- SbNi2GaO6 [R3]: HSE06 hybrid DFT magnetic moment per atom 0.00 μB/atom
- C32H30O8S2 [P-1], at 0.5 GPa: HSE06+D3(BJ) (remark: doubtful: the cell isn't fully relaxed) calculated lowest direct bandgap 1.265 eV, directionally averaged hole effective mass (harmonic mean) 4.974 mₑ
- Ag2BeGeTe3S [P1]: DFT (PBEsol) directionally averaged hole effective mass (harmonic mean) 0.180 mₑ, 50th-percentile optical transition energy 3.019 eV
- Al2PtZr6 [P-62m]: r2SCAN meta-GGA mass density 7.001 g/cc, mean nearest-neighbour (NN) spacing 2.861 Å, lattice parameter along the a axis 8.006 Å, c lattice constant 3.403 Å, average first-shell bond length around the Zr site 3.169 Å
- V4Fe5Ge [P4/mmm]: DFT (PBEsol) (remark: doubtful: two programs disagree under PBEsol) index of refraction at 589 nm 4.693, k at 589 nm 4.203, index of refraction at 193 nm 1.252, k at 193 nm 2.387
- IrBa4S6 [R-3c]: MACE-MPA-0 (machine-learned potential) bulk modulus K 36 GPa
- Ga2Cr5C3 [R-3m]: DFT (PBEsol) mean atomic volume 10.3 Å³ per atom
- NiAs-type TiSb: r2SCAN meta-GGA mean atomic volume 22.0 Å³ per atom [expt.: volume 22.91 Å³/atom (diffraction)]
- Ni3Fe3Mn [R3m]: DFT (PBEsol) (remark: doubtful) lattice parameter along the a axis 2.442 Å, c lattice constant 42.28 Å, mass density 9.091 g/cc, mean nearest-neighbour (NN) spacing 2.431 Å
- SnSbSe2 [P21/m], -1.5% biaxial strain in the (001) plane, other dimensions held: SevenNet-l3i5 (machine-learned potential) strain energy 1.218 meV atom⁻¹, ⟨σ_∥⟩ (tension positive) -0.477 GPa
- Sn3Pb3C4Ge2 [Pmm2], -3% uniaxial strain along [100], other dimensions held: r2SCAN meta-GGA calculated bandgap energy 0.00 eV
- Cu2CeAg [P63/mmc]: MS1 (remark: doubtful) degree of spin polarisation around E_F 67.21 %
- Tl2Fe3Ti [P4/mmm]: r2SCAN-L (remark: doubtful: it includes the strain energy of another functional's geometry) ΔE_f 0.37 eV/atom
- Ga5P2AsSb2 [Imm2]: DFT (PBEsol) mean atomic volume 23.8 Å³ per atom
- AlGaIr2Mn2Ti2 [P-4m2]: PET-OMat-S (machine-learned potential) C44 108.0 GPa, Voigt-Reuss-Hill Poisson ratio ν_VRH 0.316, longitudinal sound velocity v_l (polycrystalline) 5.640 km s⁻¹, polycrystalline transverse sound velocity 2.928 km s⁻¹, elastic-constant Debye temperature T_D 407.9 K
- Rh2CrMg [P4/mmm]: DFT (PBEsol) bulk modulus K 162 GPa
- CuMo2Al3 [P4/mmm]: HSE06 hybrid DFT lowest Γ-point phonon frequency excluding acoustic modes (imaginary reported as negative) 77.48 cm⁻¹
- PbHgSeTe [R3m]: vdW-DF-cx (remark: without LO-TO splitting) maximum zone-center phonon frequency (no LO-TO splitting) 151 cm⁻¹
- AgCuB2Se4 [I-4], +1% equibiaxial strain in (001): HSE06 hybrid DFT mean atomic volume 18.2 Å³ per atom
- rhombohedral As, at 0.5 GPa: rev-vdW-DF2 mean atomic volume 21.7 Å³ per atom [expt.: As (R-3m) at ambient pressure: volume 21.52 Å³/atom (299 K, diffraction)]
- MgSe2 [C2/c]: DFT (PBEsol) DOS near E_F (about ±0.2 eV) 0.065 states/eV per atom, isotropic shear modulus μ (Hill approximation) 15.03 GPa, aggregate Young's modulus Y (VRH) 40.39 GPa, Voigt-Reuss-Hill Poisson ratio ν_VRH 0.344, longitudinal sound velocity v_l (polycrystalline) 3.886 km s⁻¹, polycrystalline transverse sound velocity 1.896 km s⁻¹
- RbKH2S2O6 [P1], -1.5% uniaxial strain along [001]: PET-OMAD-S (machine-learned potential) mean atomic volume 14.2 Å³ per atom
- cubic BaZrO3 [Pm-3m], -2% biaxial strain in the (110) plane: TM effective mass of electrons 0.49 mₑ
- ZnCo2Sc3 [P4/mmm], AFM, alternating (110) planes: HSE06 hybrid DFT DOS near E_F (about ±0.4 eV) 0.425 states/eV per atom, largest local spin magnetic moment μ_spin 1.797 Bohr magnetons